First-principles data

trigonal RuAl$_2$ (P$\bar{3}$m1) was studied in PBE, where its calculated E$_{gap}$ equals 0.00 eV. When RuAl2 (Fddd) is measured, the band gap is 0.3 eV (polycrystal, 95% dense, Arrhenius fit of resistivity above 500 K).
Cd4Pb2SeS5 (P3m1) was studied in PBE (remark: doubtful: it includes the strain energy of another functional's geometry), where its formation energy equals -0.52 eV atom⁻¹.
fcc Co was studied in LDA, where its DOS within ~0.2 eV of E$_F$ equals 1.136 states/eV per atom, its ⟨v$_F$⟩ equals 3.774 10⁵ m/s, its near-E$_F$ spin polarization equals -73.47 % and its largest atomic spin magnetic moment equals 1.663 μ_B. Measurements on Co (cubic close-packed (fcc), nanocrystalline, Fm-3m) find an ordered moment of 1.8 μB (film, 21.6 nm, for Co, 300 K, SQUID magnetometry).
Within PET-OMat-S (machine-learned potential), trigonal CoIr$_2$Ru$_3$ (P$\bar{3}$m1) ([0001] axis strained uniaxially by +1.5%) is found to have an average volume per atom of 13.8 Å³ per atom.
Within PET-OMAD-S (machine-learned potential), In5Bi3 (R3m) is found to have an average volume per atom of 28.8 Å³ per atom.
Within r2SCAN, PHF2 (P212121) is found to have a calculated E$_{gap}$ of 3.42 eV.
Within PBEsol, orthorhombic Fe$_4$Ru (Fmmm) is found to have a magnetic moment per atom of 1.96 Bohr magnetons per atom.
trigonal PdSeTe (P3m1) was studied in vdW-DF-C09 (remark: doubtful: it includes the strain energy of another functional's geometry), where its formation energy equals -0.26 eV atom⁻¹.
Within r2SCAN, triclinic K$_2$ClBr (P$\bar{1}$) is found to have a calculated E$_{gap}$ of 5.26 eV.
monoclinic Ti$_2$ZrHfO$_8$ (Pm) was studied in SevenNet-0 (machine-learned potential), where its average volume per atom equals 11.2 Å³ per atom.
monoclinic Pb$_2$Ge$_2$SSe$_7$ (Cm) (constrained to the Sn$_2$Ge$_2$SSe$_7$ lattice) was studied in r2SCAN+rVV10, where its DOS within ~0.4 eV of E$_F$ equals 0.368 states/eV per atom.
Within r2SCAN+rVV10, BiVSe4 (Cmmm) (remark: doubtful: it includes the strain energy of another functional's geometry) is found to have a formation energy of -0.32 eV atom⁻¹.
Within LDA, hexagonal BiWI (P$\bar{6}$m2) (under 2 GPa) is found to have a DOS within ~0.2 eV of E$_F$ of 0.915 states/eV per atom.
Within PET-MAD-S 1.6 (machine-learned potential), cubic In$_4$Sb$_3$As (P$\bar{4}$3m) is found to have an average volume per atom of 33.2 Å³ per atom.
Within PBE, VCrRh2B2 (P-62m) is found to have a magnetic moment per atom of 0.00 Bohr magnetons per atom.
Ga4Al4P7As (P3m1) (-1% uniaxial strain along [0001]) was studied in GFN1-xTB (tight binding), where its average volume per atom equals 21.9 Å³ per atom.
orthorhombic ZnPbSSe (Pmm2) was studied in MS2 (remark: doubtful: it includes the strain energy of another functional's geometry), where its formation energy equals -0.37 eV atom⁻¹.
Within PBEsol, tetragonal Zr$_2$TiHfO$_8$ (P$\bar{4}$2m) (remark: doubtful) is found to have an electron effective mass of 2.58 mₑ.
Within PBEsol, tetragonal SnTiBa$_2$O$_6$ (P4/mmm) is found to have an average volume per atom of 13.4 Å³ per atom.
Within PBE, hexagonal ZrSiC$_2$ (P6$_3$mc) is found to have an elastic stiffness constant C$_{13}$ of 114.8 GPa, an elastic stiffness constant C$_{33}$ of 250.9 GPa and an elastic stiffness constant C$_{44}$ of 20.54 GPa.
Within PET-OMat-S (machine-learned potential), orthorhombic PdTiSi$_2$ (Pmmm) is found to have a lowest optical phonon frequency at Γ (imaginary shown as negative) of 75.05 cm⁻¹.
Within PBEsol, trigonal W$_2$C (P$\bar{3}$1m) is found to have a transverse elastic wave velocity in the polycrystal of 3.281 km/s and a θ$_D$^el of 471.2 K. As measured, W2C (phase not stated) has a Debye temperature of 330 K.
Within PBE, double perovskite TiLa$_2$MgO$_6$ (under 3 GPa) is found to have an average volume per atom of 12.3 Å³ per atom. In the lab, TiLa2MgO6 (P21/c) at ambient pressure shows a volume of 12.10 Å³/atom (diffraction).
Within PW91, orthorhombic CuMgPCl (Pmm2) is found to have a DOS within ~0.2 eV of E$_F$ of 0.253 states/eV per atom and a ⟨v$_F$⟩ of 4.630 10⁵ m/s.